Calculated properties

crystal & space group & case & functional & remark & result & measured \\
\hline
trigonal Ba3N4O9Si6 & P3, no. 143 & (0001) in-plane biaxial strain of -1.5% & GGA-PBEsol & - & strain normal to the (0001) plane 1.404 % & - \\
Hg5S3Se2 & R3m & - & GGA-PBE & - & volume 28.5 Å³/atom & - \\
trigonal C2Ge2NbSi3 & P3m1, no. 156 & - & rev-vdW-DF2 & - & volume 14.6 Å³/atom & - \\
PtS4Sn & - & sheet, +3% uniaxial strain along the shortest lattice vector & GLLB-SC & - & electron effective mass 0.58 m_e & - \\
MoSeTe & - & sheet, ε_biax = +2.4% in plane & HSE06@PBE & doubtful & electron affinity 3.97 eV & - \\
tetragonal CdMnTe2 & P4/mmm, no. 123 & - & GGA-PBEsol & not the ground state & magnetic moment 1.19 μB/atom & - \\
orthorhombic PtSi & Pnma, no. 62 & - & GGA-PBE & - & volume 15.3 Å³/atom & volume 14.79 Å³/atom (diffraction) \\
monoclinic GeHf2O8Zr & P2, no. 3 & - & PBE+U & doubtful & hole mass (harmonic mean over directions) 4.707 m_e & - \\
tetragonal ordered Ge2.5Si0.5N4 & I-4, no. 82 & [100]–[001] shear strain: +6.75% & MACE-MPA-0 (machine-learned potential) & - & energy relative to the unstrained cell 21.38 meV/atom; shear stress 8.950 GPa & - \\
monoclinic AlGa4InN6 & Cm, no. 8 & -1% [100] uniaxial strain & HSE06@PBE & - & calculated band gap 2.99 eV & - \\
monoclinic ordered TaW0.5Mo0.5S4 & Cm, no. 8 & (001) in-plane biaxial strain of +0.8% & PBE+D3(BJ) & - & density of states within about 0.4 eV of the Fermi level 0.411 states/eV per atom; energy relative to the unstrained cell 0.901 meV/atom; mean in-plane stress, positive in tension 1.034 GPa & - \\
gray tin (Sn) & - & - & GGA-PBEsol & - & density of states within about 0.2 eV of the Fermi level 0.069 states/eV per atom; shear modulus (Hill average) 22.16 GPa; Young's modulus (Hill average) 56.54 GPa; elastic constant C11 62.48 GPa; elastic constant C12 31.72 GPa; elastic constant C44 28.31 GPa & C11 69 GPa (inelastic neutron scattering), C12 29 GPa (diamond), C44 36.2 GPa (gray tin, 300 K); Sn (I41/amd): shear modulus 18 GPa; Sn (body-centred tetragonal, I41/amd): Young's modulus 55 GPa \\